SrRu₂Ga₃ (space group P6/mmm), constrained to the CaRu₂Ga₃ lattice / r²SCAN / 300 K lattice-scattering resistivity in the basal plane: 78.41 μΩ-cm / ρph(300 K) along c: 19.42 μΩ-cm / e-ph coupling constant: 0.372 / electronic mean free path at T = 300 K: 4.993 nm
ScTaO4 (space group C2/m) / MACE-MPA-0 (machine-learned potential) / VRH shear modulus G: 56.58 GPa / Hill-averaged Young's modulus: 151.7 GPa / Voigt-Reuss-Hill Poisson ratio ν_VRH: 0.341 / longitudinal wave speed cL in a polycrystal: 6.399 km/s / aggregate shear-wave velocity VS: 3.147 km/s / Debye temperature (elastic): 436.0 K
BaPbC₄N₄S₄ (space group C2) / GLLB-SC (remark: doubtful) / CBM effective mass: 1.09 m_0
VNiGa (space group I4mm) / LDA (remark: doubtful: it includes the strain energy of another functional's geometry) / formation enthalpy: -0.28 eV atom⁻¹
Ti₂VC₂Si (space group P6₃mc) / r²SCAN / 300 K lattice-scattering resistivity in the basal plane: 28.49 μΩ-cm / ρph(300 K) along c: 46.93 μΩ-cm / e-ph coupling constant: 0.443 / electronic mean free path at T = 300 K: 5.894 nm
gamma-TaNO, (001)-plane biaxial strain: -1.6% / r²SCAN / strain energy Es: 10.81 meV atom⁻¹ / average in-plane stress (σxx + σyy)/2 (tensile > 0): -8.128 GPa
Ti₃Pd₅ (space group P4/mmm) / HSE12s / cell volume per atom: 15.2 A^3/atom
HZO (HfZrO₄) (space group C2/m) / GGA-PBEsol (remark: doubtful: two programs disagree under PBEsol) / isotropic average of the lattice thermal conductivity tensor at 300 K: 9.718 W/m·K / mean phonon thermal conductivity κph at 300 K, excluding phonon-isotope scattering: 9.762 W/m·K
TaS (space group Cm) / HSE06 / calculated VBM–CBM gap: 0.00 eV
GaAl₃P₃N (space group Pmm2) / RPA@r²SCAN / formation enthalpy: -0.75 eV atom⁻¹
ScRuZn₂ (space group I4/mmm) / OFR2 (remark: doubtful: it includes the strain energy of another functional's geometry) / formation enthalpy: -0.40 eV atom⁻¹
CuBS₂ (space group I-42d) / r²SCAN / calculated VBM–CBM gap: 1.96 eV; vs measured: optical gap = 3.61 eV (at an unstated temperature, by diffuse reflectance, on a powder)
Sr₆Cu₂AuBi₃ (space group Immm) / GGA-PBEsol (remark: doubtful: the gap is so narrow that the bands may be crossed or inverted) / calculated VBM–CBM gap: 0.12 eV
ScCoFeGe₂ (space group I-4m2), (001)-plane biaxial strain: -1.5% / GGA-PBEsol / N(E) within ~0.2 eV of EF: 0.725 states/eV per atom / strain energy Es: 4.996 meV atom⁻¹ / average in-plane stress (σxx + σyy)/2 (tensile > 0): -3.379 GPa
CrFePt₂Pd₂Cu₂ (space group C222) / GGA-PBEsol (remark: not the ground state) / bulk elastic modulus: 206 GPa
Sr2Ir2AlSi (space group P4mm), -1.5% biaxial strain in the (001) plane / r²SCAN / unit cell dimension a: 4.192 angstrom / c-axis lattice parameter: 8.099 angstrom / density ρ: 7.173 g/cc / average nearest-neighbor distance: 2.677 angstrom / d_min(Ir–first shell): 2.376 angstrom / longest Ir–neighbour distance in the first coordination sphere: 2.465 angstrom
alpha-B (space group R-3m), +1.5% uniaxial strain along [11-20] / GGA-PBEsol / εs: 9.7; vs measured: unstrained B (β-rhombohedral, R-3m): static permittivity = 11.55 (DC)
Cd₂MgHg₂ZnS₆ (space group Cm) / r²SCAN / min. optical phonon freq. at Γ (imag. as negative): 23.32 cm^-1
titanium mononitride (TiN) / HSE06 / N(E) within ~0.4 eV of EF: 0.321 states/eV per atom
Ti₂Se₃ (space group R-3c), (0001)-plane biaxial strain: +1% / LAK / N(E) within ~0.2 eV of EF: 0.438 states/eV per atom
Sr₂AuGe (space group Amm2) / rev-vdW-DF2 / calculated VBM–CBM gap: 0.00 eV
ZnAl₂SnN₄ (space group I-4) / SCAN0 / calculated VBM–CBM gap: 4.00 eV
BaScGeF (space group P4/nmm) / r²SCAN+D3(BJ) (remark: without LO-TO splitting) / ω_max(Γ): 257 cm^-1
Mg₂BeHgZn₂Te₆ (space group C2) / r²SCAN+D4 / average ε∞: 7.237 / polarization-averaged long-wavelength refractive index: 2.690